Computed values

| Compound | Space group | Case | Theory | Remark | Result | lab value |
|---|---|---|---|---|---|---|
| Mn₂SeTe | #21 | - | RPBE | - | highest spin magnetic moment among all atomic sites 4.037 μ_B | - |
| CdOsBa₂C₆ | #225 | - | MACE-MPA-0 (machine-learned potential) | - | lowest zone-center optical phonon frequency (negative if imaginary) -214.0 cm^-1 | - |
| Zr₂Hf₃C₂N₃ | #160 | biaxial ε_∥ = +1.6%, (0001) plane | DFT-r2SCAN | - | DOS within ~0.2 eV of E_F 0.234 states/eV per atom | - |
| SnGe₂SeTe₂ | #44 | under biaxial strain of +3.6% in the (001) plane, other dimensions fixed | DFT-PBE | - | average of the two in-plane principal stresses (tension taken as positive) 3.128 GPa | - |
| 2H-WSe₂ | - | - | DFT-HSE06 | - | theoretical electronic band gap 1.49 eV | band gap 1.2 eV (indirect) |
| Sc6InN7 | R-3m | - | DFT-PBEsol | - | atomic volume 11.3 Å³/atom | - |
| Co₂K₂Ge₂O₇ | #40 | - | PBE+U | - | unit-cell edge length a 14.69 angstrom; b-axis lattice constant 10.11 angstrom; unit-cell edge length c 5.409 angstrom | - |
| α-Sn | Fd-3m | +1.6% uniaxial strain along [001] | DFT-r2SCAN | - | DOS within ~0.2 eV of E_F 0.034 states/eV per atom | - |
| SnGeSi₄ | #44 | - | DFT-PBEsol | - | unit-cell edge length a 3.992 angstrom; b-axis lattice constant 3.998 angstrom; unit-cell edge length c 16.98 angstrom; mass density 3.721 g cm⁻³; mean nearest-neighbour (NN) spacing 2.421 angstrom | - |
| ScB₅P₆ | #38 | - | GFN1-xTB (tight binding) | - | atomic volume 15.4 Å³/atom | - |
| HfZrCN | R3m | - | TPSS | doubtful: it includes the strain energy of another functional's geometry | enthalpy of formation -1.52 eV per atom | - |
| SnPb3O4 | I4mm | -2.4% biaxial strain in the (001) plane | DFT-HSE06 | - | theoretical electronic band gap 1.16 eV | - |
| W₃Hf₃C₅ | #8 | biaxial ε_∥ = +0.5%, (001) plane | DFT-PBEsol | - | DOS within ~0.4 eV of E_F 0.355 states/eV per atom; energy relative to the unstrained structure 0.877 meV/atom; average of the two in-plane principal stresses (tension taken as positive) 2.428 GPa | - |
| SnTiSe₄ | #156 | biaxial ε_∥ = +2%, (0001) plane | PW91 | - | theoretical electronic band gap 0.00 eV | - |
| Zr₂HfPb₃O₉ | #65 | - | DFT-PBE | - | atomic volume 14.5 Å³/atom | - |
| Zr₂BiRbO₆ | #123 | - | DFT-PBE | - | conduction-band effective mass 0.43 m₀ | - |
| NiSi | #59 | under 8 GPa pressure | MACE-MPA-0 (machine-learned potential) | doubtful: it relaxed to a cell whose proportions differ from the given one's by over 8% | atomic volume 11.1 Å³/atom | NiSi (Pnma) at ambient pressure: volume 12.10 Å³/atom (diffraction) |
| Te₂P₂O₉ | #9 | +1.5% [100] uniaxial strain | PET-OMat-S (machine-learned potential) | - | atomic volume 14.0 Å³/atom | unstrained Te2P2O9 (Cc): volume 13.21 Å³/atom (298 K, diffraction) |
| NbTi₃N₄ | #166 | under biaxial strain of +4.5% in the (0001) plane, other dimensions fixed | DFT-PBEsol | - | mean nearest-neighbour (NN) spacing 2.179 angstrom; shortest Nb–neighbor distance in the first coordination shell 2.230 angstrom; distance from Nb to its farthest first-shell neighbor 2.236 angstrom | - |
| rock-salt BaS | #225 | under 2 GPa pressure | DFT-HSE06 | - | theoretical electronic band gap 3.11 eV | BaS (Fm-3m) at ambient pressure: band gap 3.78 eV |
| Ni₂Co₂RuSi₁₀ | #160 | under 1.5 GPa pressure | PET-OMAD-S (machine-learned potential) | - | atomic volume 13.0 Å³/atom | - |
| Al₄PAs₂Sb | #25 | +0.8% [100] uniaxial strain | DFT-PBEsol | - | distance from Sb to its farthest first-shell neighbor 2.643 angstrom; average transverse strain -0.210 % | - |
| Al₄PAs₃ | #7 | same cell size and shape as Ga₄PAs₃ | PBE0 | - | theoretical smallest direct gap 2.788 eV | - |
| RuTaBa₂O₆ | #123 | -2% [100] uniaxial strain | MACE-MPA-0 (machine-learned potential) | - | energy relative to the unstrained structure 3.618 meV/atom; longitudinal stress in uniaxial tension (+) or compression (−) -4.239 GPa | - |